Calculated properties

r2SCAN predicts that orthorhombic Sc3Fe2Si3 (space group Cmcm, orthorhombic) has a shear modulus μ of 85 GPa and an elastic modulus of 203 GPa.
r2SCAN+rVV10 gives AgCd2AlTe4 (space group I-42m) a V/N of 32.4 Å3/atom.
r2SCAN predicts that In2GeTe (space group I-42d) has a shear modulus μ of 21 GPa and an elastic modulus of 54 GPa.
HSE06 gives tetragonal ordered Sr0.5Ca0.5SnO3 (space group P4/mmm, tetragonal) a calculated energy gap of 3.34 eV.
r2SCAN gives hexagonal ScRh3B2 (space group P6/mmm, hexagonal) a V/N of 12.5 Å3/atom.
r2SCAN predicts that tetragonal NaBaNb2O6 (space group P4/mmm, tetragonal) has a shear modulus μ of 108 GPa and an elastic modulus of 272 GPa.
r2SCAN+DMFT at 600 K with J = 0 eV and a fixed double counting gives rhombohedral Hf3NbCo8 (space group R3m, rhombohedral) (j: 0.0, double counting: fixed, bands: r2scan, kelvin: 600) a proportion of states on the magnetic ions at the poorer edge of the DMFT band gap, defined as 0 if the gap is absent or set by a broad band of 0.00 %.
r2SCAN predicts that Ho2O2Se (space group I4/mmm) has a V/N of 17.2 Å3/atom. Measurements on Ho2O2Se (P-3m1) find a volume of 16.98 Å³/atom (diffraction).
HISS predicts that orthorhombic ordered Sr0.25Ca0.75O (space group Cmmm, orthorhombic) has a calculated bandgap energy E_g from HISS of 5.90 eV and a calculated HISS minimum direct gap minus fundamental gap of 0.03 eV.
r2SCAN predicts that Ag2MgSnSe4 (space group P-42m) has a shear modulus μ of 13 GPa and an elastic modulus of 37 GPa.
r2SCAN+rVV10 gives a (0001) slab of hexagonal Li2O2 (space group P6_3/mmc, hexagonal) a γ_surf of 1.12 J/m2.
r2SCAN predicts that rhombohedral CsClO3 (space group R3m, rhombohedral) has a D_calc of 3.66 g/cm^3, a signed distance to the hull of all other phases (positive above) of 90 meV/atom and a cohesive energy (E_coh) of 2.93 eV/atom. Experiment gives it a density of 3.57 g/cm³.